Simulation summary

boron nitride (BN) in Fmm2, two-dimensional structure, number of layers: 2
functional: WC
ionization potential: 5.88 eV

Al2GeSiO7(0 1 0) slab in Cm, 3.9 Å thick layer
functional: LDA
remark: doubtful: the cell's symmetry or starting geometry may have kept it from a lower structure
ionization potential: 5.99 eV

zirconium oxide (ZrO2), slab model of the (010) surface, ca. 8 Å thick, outermost zirconium exchanged for tin
functional: PBE
ionization potential: 5.83 eV

tungstenite (tungsten disulphide) in P63/mmc, two-dimensional structure, number of layers: 3
functional: rev-vdW-DF2
ionization potential: 5.43 eV
observed: WS2 (R3m): ionisation energy 5.74 eV (film, 1 layer)

Sn4S3O, two-dimensional structure
functional: HSE06
ionization potential: 5.31 eV

tungsten sulfoselenide (WSeS) in C2/m, two-dimensional structure, number of layers: 3
functional: rev-vdW-DF2
ionization potential: 5.15 eV

LiAgTe(1 1 0) slab in F-43m, 9.2 Å thick layer
functional: HSE06@PBE
ionization potential: 4.84 eV

Sn3S2Se4 in R3, two-dimensional structure, number of layers: 2
functional: LDA
remark: doubtful
ionization potential: 6.59 eV

WMoTeSe3, sheet
functional: PBEsol
remark: doubtful
ionization potential: 5.06 eV

zinc-blende SiGe in F-43m, (110) surface, 9.9 Å film, hydrogen-capped
functional: PBE
ionization potential: 4.53 eV

CdZn2Te3(11-20) slab in P3m1, 8.7 Å thick layer
functional: LDA
ionization potential: 5.38 eV

PbFCl-type BaFCl(1 0 0) slab, 4.4 Å thick layer
functional: HSE06@PBE
ionization potential: 8.44 eV

rock-salt potassium chloride(1 1 0) slab in Fm-3m, 20.3 Å thick layer
functional: HSE06
ionization potential: 6.77 eV
observed: KCl (Fm-3m): ionisation energy 8.6 eV (slow-electron absorption)

vacancy-ordered double perovskite Rb2TeCl6 in Fm-3m, (111) surface, 6.1 Å film
functional: LDA
ionization potential: 6.28 eV

ordered Hf0.5Zr0.5O2(1 1 0) slab in I41/a, 3.6 Å thick layer
functional: LDA
ionization potential: 6.50 eV

platinum(IV) sulfide (PtS2), neutral platinum vacancy in a sheet, 36-atom simulation cell
functional: revPBE
ionization potential: 5.75 eV